r2SCAN meta-GGA run on KZr5N6 in P-6m2, No. 187 finished: bulk modulus B = 180 GPa
r²SCAN+rVV10 run on ordered NaCuSe0.5S0.5 in P-6m2, No. 187 finished: bulk modulus B = 50 GPa
r2SCAN meta-GGA run on LiN3 in C2/m, No. 12 finished: bulk modulus B = 40 GPa; vs observed: bulk modulus 19.1 GPa (equation of state)
r2SCAN meta-GGA run on Sc3O4 in Pm-3m, No. 221 finished: bulk modulus B = 195 GPa
r2SCAN meta-GGA run on Co4RhIr in P4/mmm, No. 123 finished: bulk modulus B = 228 GPa
r2SCAN meta-GGA run on Li3Hg in Pm-3m finished: bulk modulus B = 26 GPa
r2SCAN meta-GGA run on LiTi3Pt2O in Fd-3m finished: bulk modulus B = 178 GPa
r²SCAN+rVV10 run on KTlSe in Pnma finished: bulk modulus B = 18 GPa
r2SCAN meta-GGA run on MnSiP5 in Cm finished: bulk modulus B = 134 GPa
r²SCAN+rVV10 run on RuAsSe in Pc, No. 7 finished: bulk modulus B = 152 GPa
r²SCAN+rVV10 run on Ag3SbS3 in P21/c finished: bulk modulus B = 39 GPa
r²SCAN+U run on CsCoGe2O6 in P-31m, No. 162 finished: bulk modulus B = 77 GPa
r²SCAN+U run on CdV2O6 in C2/m, No. 12 finished: bulk modulus B = 39 GPa
r²SCAN+U run on Ni2GeO4 in Pnma finished: bulk modulus B = 151 GPa; vs observed: Ni2GeO4 (Fd-3m): bulk modulus 203 GPa
r2SCAN meta-GGA run on InN in Pa-3, No. 205 finished: bulk modulus B = 131 GPa; vs observed: InN (wurtzite, P63mc): bulk modulus 125 GPa (X-ray diffraction)
r²SCAN+rVV10 run on K2SnP2 in Ibam, No. 72 finished: bulk modulus B = 26 GPa
r²SCAN+rVV10 run on ordered LiIn1.75Al0.25GeSb in P3m1, No. 156 finished: bulk modulus B = 49 GPa
r2SCAN meta-GGA run on CoAl(BO3)2 in R32, No. 155 finished: bulk modulus B = 234 GPa
r2SCAN meta-GGA run on Ba7HfTi6O21 in R3 finished: bulk modulus B = 121 GPa
r2SCAN meta-GGA run on Ti2Nb3Co4CuSi5 in I-4m2, No. 119 finished: bulk modulus B = 186 GPa
r²SCAN+rVV10 run on FeTaTe3 in P21/m, No. 11 finished: bulk modulus B = 29 GPa
r²SCAN+U run on Fe3O4 in P41, No. 76 finished: bulk modulus B = 188 GPa; vs observed: Fe3O4 (magnetite, spinel, Fd-3m): bulk modulus 187 GPa (298 K, isothermal, K' fixed at 4, high-pressure X-ray diffraction)
r2SCAN meta-GGA run on LuYPd4Ag4 in Amm2, No. 38 finished: bulk modulus B = 118 GPa
r2SCAN meta-GGA run on CuFeTeSe in Pmm2, No. 25 finished: bulk modulus B = 63 GPa